DFT-PBEsol gives Al2Ga2SiO8 (space group C2/m, monoclinic) (under uniaxial strain of +0.8% in the [100] direction) a volume per atom of 10 A^3/atom. SevenNet-0 (machine-learned potential) predicts that Si3C (space group P3m1, trigonal) (+1.6% equibiaxial strain in (0001)) (remark: doubtful: it relaxed to a cell whose proportions differ from the given one's by over 8%) has a volume per atom of 14 A^3/atom. PET-OMAD-S (machine-learned potential) gives ScZnInC2 (space group P-4m2, tetragonal) a volume per atom of 15 A^3/atom. PET-OMat-S (machine-learned potential) gives WRuS4 (space group P21/c, monoclinic) (P = 5 GPa) a volume per atom of 16 A^3/atom. Experimentally, GeS (Pnma) has a volume of 20.54 Å³/atom (diffraction). MACE-MPA-0 (machine-learned potential) gives rocksalt GeS a volume per atom of 20 A^3/atom. When Al2Cu (I4/mcm) at ambient pressure is measured, the volume is 14.96 Å³/atom (diffraction). DFT-PBEsol predicts that Al2Cu (space group I4/mcm, tetragonal) (P = 9 GPa) has a volume per atom of 13 A^3/atom. DFT-PBE predicts that TaGe (space group F-43m, cubic) has a volume per atom of 25 A^3/atom. PET-OMAD-S+D3(BJ) (machine-learned potential) gives ordered Ga0.5Al0.5P0.75As0.25 (space group Amm2, orthorhombic) a volume per atom of 20 A^3/atom. PET-OMat-S (machine-learned potential) predicts that ThCoGa4 (space group Cmcm, orthorhombic) (under uniaxial strain of -4.5% in the [001] direction) has a volume per atom of 18 A^3/atom. DFT-PBEsol predicts that ordered Ga0.5Al0.5Bi (space group P3m1, trigonal) (+1% equibiaxial strain in (0001)) has a volume per atom of 32 A^3/atom. DFT-PBEsol gives ZrTaSi2 (space group Pmc21) a volume per atom of 16 A^3/atom. DFT (LDA) gives AgIn (space group C2/m, monoclinic) (+1.5% equibiaxial strain in (001)) a volume per atom of 20 A^3/atom. DFT-PBE gives LiRhPtBi (space group F-43m, cubic) a volume per atom of 17 A^3/atom. DFT-PBEsol predicts that Ge2Si9C (space group P3m1, trigonal) (-0.8% equibiaxial strain in (0001)) has a volume per atom of 19 A^3/atom. PET-OMat-S (machine-learned potential) gives MgSiN2 (space group P-6m2, hexagonal) a volume per atom of 10 A^3/atom. EAM (force field) gives Co4AgCu3 (space group I4/mmm, tetragonal) (under uniaxial strain of +2.4% in the [001] direction) a volume per atom of 12 A^3/atom. DFT-PBEsol gives GaAl5P6 (space group Cm, monoclinic) a volume per atom of 20 A^3/atom. DFT-PBE gives Ga6AlN7 (space group C2/m) (+0.5% biaxial strain in the (100) plane) a volume per atom of 10 A^3/atom. DFT-PBEsol gives CoCuAl (space group P3m1) a volume per atom of 12 A^3/atom. DFT-PBE gives FeCoNi (space group I4mm, tetragonal) a volume per atom of 11 A^3/atom. DFT-PBEsol gives HfMoN2 (space group P-6m2, hexagonal) (under uniaxial strain of -0.8% in the [1-100] direction) a volume per atom of 12 A^3/atom. As measured, Li2O (Fm-3m) has a volume of 8.22 Å³/atom (diffraction). PBE+D3 gives Li2O (space group Pn-3m, cubic) a volume per atom of 12 A^3/atom. SevenNet-l3i5 (machine-learned potential) gives LuGa2AlO6 (space group Cm, monoclinic) a volume per atom of 12 A^3/atom. DFT-PBEsol gives β1-Ni3Si (P = 5 GPa) a volume per atom of 10 A^3/atom.